{"compound": "PbS2Ta", "space_group": "P6_3/mmc, No. 194", "method": "GGA-PBEsol", "atomic volume [Å^3/atom]": 21.2}
{"compound": "GeSe", "system": "two-dimensional structure, parallel-stacked bilayer, Ge on top of Ge", "method": "LDA", "remark": "doubtful", "electron affinity [eV]": 4.75}
{"compound": "BInP2", "space_group": "P-4m2, No. 115", "method": "HSE06@PBE", "calculated energy gap [eV]": 0.80}
{"compound": "MoSTe", "system": "sheet, two layers, turned 180°, S over a hollow", "method": "optB88-vdW", "remark": "doubtful", "work function [eV]": 3.65}
{"compound": "NbS2", "system": "two-dimensional structure, two monolayers stacked with a 180° twist, sulfur above niobium", "method": "rVV10", "density of electronic states g(E) within roughly 0.2 eV on either side of the Fermi level [states/eV per atom]": 0.650, "binding energy per unit area between the two layers [J/m^2]": 0.434}
{"compound": "MnP-type GeRh", "method": "GGA-PBEsol", "atomic volume [Å^3/atom]": 14.8, "measured": "volume 15.01 Å³/atom (diffraction)"}
{"compound": "MgO6SiSnZn", "space_group": "R3, No. 146", "system": "(1+1) SL", "method": "GGA-PBEsol", "mass density [g/cm³]": 5.603, "average nearest-neighbor distance [Å]": 1.872, "a-axis lattice constant [Å]": 5.049, "unit-cell edge length c [Å]": 13.39, "average bond length from Zn to its 3 closest atoms [Å]": 2.001, "average bond length from Mg to its 3 closest atoms [Å]": 1.987}
{"compound": "PdPtGeSi", "space_group": "Pm", "system": "2 + 2 superlattice", "method": "GGA-PBE", "atomic volume [Å^3/atom]": 16.0}
{"compound": "Br2Cd", "system": "two-dimensional structure, parallel-stacked bilayer, Br on top of Br", "method": "rev-vdW-DF2", "ionisation energy [eV]": 7.35}
{"compound": "L12 Ni3Pt", "space_group": "Pm-3m", "method": "PET-OMat-S (machine-learned potential)", "atomic volume [Å^3/atom]": 12.1}
{"compound": "BaHfO6SrZr", "space_group": "P4mm, No. 99", "system": "(1+1) SL", "method": "WC", "remark": "doubtful: it includes the strain energy of another functional's geometry", "formation enthalpy [eV per atom]": -3.52}
{"compound": "NbSSe", "system": "two-dimensional structure, two monolayers stacked with a 180° twist, selenium above sulfur", "method": "PBE+D3(BJ)", "density of electronic states g(E) within roughly 0.2 eV on either side of the Fermi level [states/eV per atom]": 0.901, "binding energy per unit area between the two layers [J/m^2]": 0.391}